formula & symmetry & system & measured & functional & remark & result \\
\hline
CaAu$_{2}$GeS$_{4}$ & I222 & - & - & sX-LDA & - & theoretical bandgap 1.8 eV \\
BaCu2Ga5 & Immm & (010) surface, 10.6 Å film & - & HSE12s & - & density of states N(E) averaged over approximately E$_{F}$ ± 0.2 eV 0.278 states/eV per atom \\
CoTeBr & Cm & neutral Br vacancy, 36-atom cell & - & HSE & doubtful & total spin moment m$_{s}$ of the cell 1 μ_B \\
Mg$_{5}$In$_{2}$Sn$_{2}$ & C2/m & (001) facet, d$_{slab}$ = 6.2 Å & - & SOGGA & doubtful: it includes the strain energy of another functional's geometry & surface formation energy 0.7 J m⁻² \\
Ta$_{4}$Pt$_{5}$ & I4/mmm & - & - & vdW-DF-cx & - & density of states N(E) averaged over approximately E$_{F}$ ± 0.4 eV 0.881 states/eV per atom \\
La$_{6}$GaSb$_{2}$ & P$\bar{6}$2m & (10$\bar{1}$0) facet, d$_{slab}$ = 7.4 Å & - & HISS & - & work function Φ 2.6 eV \\
Ta$_{5}$W$_{2}$ & R$\bar{3}$m & (0001) facet, d$_{slab}$ = 19.5 Å & - & BEEF-vdW & doubtful: it includes the strain energy of another functional's geometry & surface formation energy 3.3 J m⁻² \\
CdGa$_{2}$O$_{4}$ & P$\bar{4}$2m & point defect Zn$_\text{Ga}$, 1 of 8 replaced & - & HSE & doubtful: it includes the strain energy of another functional's geometry & ΔE$_{sub}$ 3.9 eV \\
ZrTi$_{3}$Se$_{8}$ & R$\bar{3}$m & isolated sheet, 2-layer slab & - & DFT-LDA & - & work function Φ 5.7 eV \\
Sc4Mn4Pb3Si & I4mm & - & - & GGA-PBEsol & - & theoretical bandgap 0.0 eV \\
SnGe$_{3}$ & I$\bar{4}$2d & neutral point defect V$_\text{Sn}$, supercell of 32 atoms & - & r2SCAN+SOC & - & density of states N(E) averaged over approximately E$_{F}$ ± 0.4 eV 0.191 states/eV per atom \\
Fe$_{2}$SN$_{3}$ & Pm & - & - & HSE & doubtful: it relaxed to a cell whose proportions differ from the given one's by over 8% & magnetization M 0.3 μ_B/atom \\
MgY$_{2}$Te$_{4}$ & I4$_{1}$/amd & point defect Cu$_\text{Mg}$, 1 of 4 replaced & - & GGA-PBEsol & - & lattice parameter a 8.665 Å; c-axis length 12.40 Å; avg. dopant–NN distance (4 neighbors) 2.601 Å; relative change in mean atomic volume -2.518 % \\
Nb$_{2}$Se & P4/nmm & - & Nb2Se (C2/m): volume 18.51 Å³/atom (diffraction) & r2SCAN+D3(BJ) & - & cell volume per atom 19 Å^3/atom \\
CaRuCuSi$_{2}$ & I$\bar{4}$m2 & (100) facet, d$_{slab}$ = 6.0 Å & - & N12 & doubtful: it includes the strain energy of another functional's geometry & surface formation energy 1.6 J m⁻² \\
AcZn$_{2}$PN$_{4}$ & I$\bar{4}$2m & point defect O$_\text{N}$, 1 of 16 replaced & - & HSE & doubtful: it includes the strain energy of another functional's geometry & ΔE$_{sub}$ -1.0 eV \\
Mg$_{3}$RuZn$_{8}$ & P3m1 & neutral point defect V$_\text{Zn}$ (site 1 of 4), supercell of 36 atoms & - & vdW-DF-cx & - & density of states N(E) averaged over approximately E$_{F}$ ± 0.4 eV 0.282 states/eV per atom \\
Tl$_{5}$F$_{3}$Br$_{2}$ & C2/m & (010) facet, d$_{slab}$ = 8.6 Å & - & HSE & doubtful: it includes the strain energy of another functional's geometry & surface formation energy 0.0 J m⁻² \\
Rb$_{2}$NbSeCl$_{5}$ & I4mm & neutral point defect V$_\text{Rb}$, 36-atom supercell, referenced to the pure elements & - & SevenNet-l3i5 (machine-learned potential) & - & formation energy 3.3 eV \\
Zr$_{3}$N$_{2}$S & P6$_{3}$/mmc & neutral point defect N$_\text{i}$, supercell of 48 atoms & - & r²SCAN & - & maximum atomic displacement in the host lattice 0.527 Å \\
NiNb$_{2}$S$_{6}$ & C2/m & neutral point defect S$_\text{i}$, supercell of 27 atoms & - & rVV10 & - & density of states N(E) averaged over approximately E$_{F}$ ± 0.4 eV 0.243 states/eV per atom \\
V$_{11}$W$_{2}$ & R$\bar{3}$m & neutral point defect Vac$_\text{V}$ (6-fold site), supercell of 52 atoms & - & r²SCAN & - & mean outward NN displacement Δr around the defect -0.227 Å; maximum atomic displacement in the host lattice 0.262 Å \\
VW$_{2}$B$_{2}$ & P4/mbm & neutral point defect H$_\text{i}$, supercell of 30 atoms & - & r²SCAN & - & density of states N(E) averaged over approximately E$_{F}$ ± 0.4 eV 0.422 states/eV per atom \\
Ca5In2 & C2/c & neutral In interstitial, 28-atom cell & - & r²SCAN & - & maximum atomic displacement in the host lattice 2.163 Å \\
Co3Al4 & R-3m & - & - & WC & - & density of states N(E) averaged over approximately E$_{F}$ ± 0.2 eV 0.705 states/eV per atom \\
In3AsSb2 & P3m1 & neutral Sb vacancy (site 4 of 4), 36-atom cell & - & r²SCAN & - & mean outward NN displacement Δr around the defect -0.513 Å; maximum atomic displacement in the host lattice 0.973 Å \\
Cu$_{2}$ZnO$_{3}$ & Pmmn & (100) facet, d$_{slab}$ = 5.9 Å & - & vdW-DF3-opt2 & doubtful: it includes the strain energy of another functional's geometry & surface formation energy 1.1 J m⁻² \\
MgSn$_{2}$As$_{2}$ & R$\bar{3}$m & (11$\bar{2}$0) facet, d$_{slab}$ = 4.0 Å & - & HSE & - & theoretical bandgap 0.3 eV \\
YGeS & P4/nmm & (101) facet, d$_{slab}$ = 10.3 Å & - & DFT-LDA & doubtful: it includes the strain energy of another functional's geometry & surface formation energy 1.1 J m⁻² \\
Zr$_{5}$AlSn$_{2}$ & C2/c & - & - & GGA-PBEsol & - & density of states N(E) averaged over approximately E$_{F}$ ± 0.4 eV 0.971 states/eV per atom \\
Y$_{2}$PtAl & P4/mmm & neutral point defect Y$_\text{Al}$, 32-atom supercell, referenced to the pure elements & - & GGA-PBEsol & - & formation energy 1.6 eV \\
huanzalaite (MgWO$_{4}$) & - & point defect Mo$_\text{Mg}$, 1 of 4 replaced & - & r²SCAN & - & total spin moment m$_{s}$ of the cell 4 μ_B \\